Calculated properties

Pt1 Si1 Ti1 in F-43m | DFT-r2SCAN (remark: without LO-TO splitting) | highest zone-center phonon 295 cm-1
Ba2 Li1 N1 Te1 in P4/mmm | PET-OMAD-S (machine-learned potential) (remark: without LO-TO splitting) | highest zone-center phonon 340 cm-1
B2 nickel monoaluminide in Pm-3m, -1% uniaxial strain along [110] | optB88-vdW (remark: without LO-TO splitting) | highest zone-center phonon 292 cm-1
Y2TeH4 in R-3m | MACE-MPA-0 (machine-learned potential) (remark: without LO-TO splitting) | highest zone-center phonon 1084 cm-1
Ba1 Cu1 Se3 Y1 in Cmcm, -3% biaxial strain in the (001) plane | DFT-r2SCAN (remark: without LO-TO splitting) | highest zone-center phonon 215 cm-1
As1 Ba1 Hg1 Rb1 in F-43m | DFT-r2SCAN (remark: without LO-TO splitting) | highest zone-center phonon 103 cm-1
Co1 Hf2 in I4/mcm | DFT-PBEsol (remark: without LO-TO splitting) | highest zone-center phonon 226 cm-1
perovskite potassium tantalate, +5.4% shear strain between [001] and [110] | DFT-PBEsol (remark: without LO-TO splitting) | highest zone-center phonon 551 cm-1 [measured: unstrained KTaO3 (cubic perovskite, Pm-3m): highest zone-centre phonon 838 cm⁻¹ (232 K, infrared reflectance)]
Mg2 S3 Se2 Zn3 in R3m | DFT-r2SCAN (remark: without LO-TO splitting) | highest zone-center phonon 390 cm-1
Al3 As2 In2 Sb3 in R3m | DFT-PBEsol (remark: without LO-TO splitting) | highest zone-center phonon 353 cm-1
TaV2C2 in R-3m, on the lattice of HfV2C2 | MACE-MPA-0 (machine-learned potential) (remark: without LO-TO splitting) | highest zone-center phonon 521 cm-1
Cd1 In2 O6 Pb1 in R3 | DFT-PBEsol (remark: without LO-TO splitting) | highest zone-center phonon 573 cm-1
C2 P1 Ti3 in P6_3/mmc | PET-MAD-S 1.6 (machine-learned potential) (remark: without LO-TO splitting) | highest zone-center phonon 651 cm-1
Be1 Hg4 Se5 in I-4 | MACE-MPA-0 (machine-learned potential) (remark: without LO-TO splitting) | highest zone-center phonon 433 cm-1
C1 Nb1 Zr2 in Cmcm | DFT-r2SCAN (remark: without LO-TO splitting) | highest zone-center phonon 492 cm-1
As4 Cd1 Ga2 Ge1 in I-42m | DFT (LDA) (remark: without LO-TO splitting) | highest zone-center phonon 271 cm-1
Ag1 Cu1 In1 Sc1 in F-43m | SG4 (remark: without LO-TO splitting) | highest zone-center phonon 218 cm-1
C3 Nb2 Ta2 in R3m | DFT-PBEsol (remark: without LO-TO splitting) | highest zone-center phonon 697 cm-1
Hf1 Pd2 in Immm, on the lattice of TaPd2 | DFT-r2SCAN (remark: without LO-TO splitting) | highest zone-center phonon 203 cm-1
zinc-blende beryllium selenide, -1.2% biaxial strain in the (111) plane | DFT-HSE06 (remark: without LO-TO splitting) | highest zone-center phonon 530 cm-1 [measured: BeSe (F-43m): highest zone-centre phonon 501 cm⁻¹ (film, Raman scattering)]
Cs1 K2 P2 Rb1 Zn1 in R3m | DFT-HSE06 (remark: without LO-TO splitting) | highest zone-center phonon 409 cm-1
CaCu4In in F-43m | PET-OMAD-S (machine-learned potential) (remark: without LO-TO splitting) | highest zone-center phonon 251 cm-1
Cu1 Hf1 Sc2 in P4/mmm | DFT-r2SCAN (remark: without LO-TO splitting) | highest zone-center phonon 189 cm-1
Na2Se in Fdd2 | DFT-HSE06 (remark: without LO-TO splitting) | highest zone-center phonon 216 cm-1